Simulation summary

crystal, symmetry, expt., method, result
tetragonal Sr4Bi2O, I4/mmm, -, r²SCAN+rVV10, atomic volume 31 Å³/atom
B2 cesium chloride, -, band gap 8.3 eV, r²SCAN+rVV10, calculated Eg 5.8 eV
tetragonal Ba2Y5Mg6, P4/mmm, -, r2SCAN meta-GGA, formation enthalpy -0.1 eV atom⁻¹
YIr3GaSi, P-6m2, -, r2SCAN meta-GGA, "maximum zone-center phonon frequency without the nonanalytic correction 421 cm-1; lowest optic-mode frequency ω_opt,min 44 cm-1; ν(Y) for oscillation in unison with its own images 92 cm-1"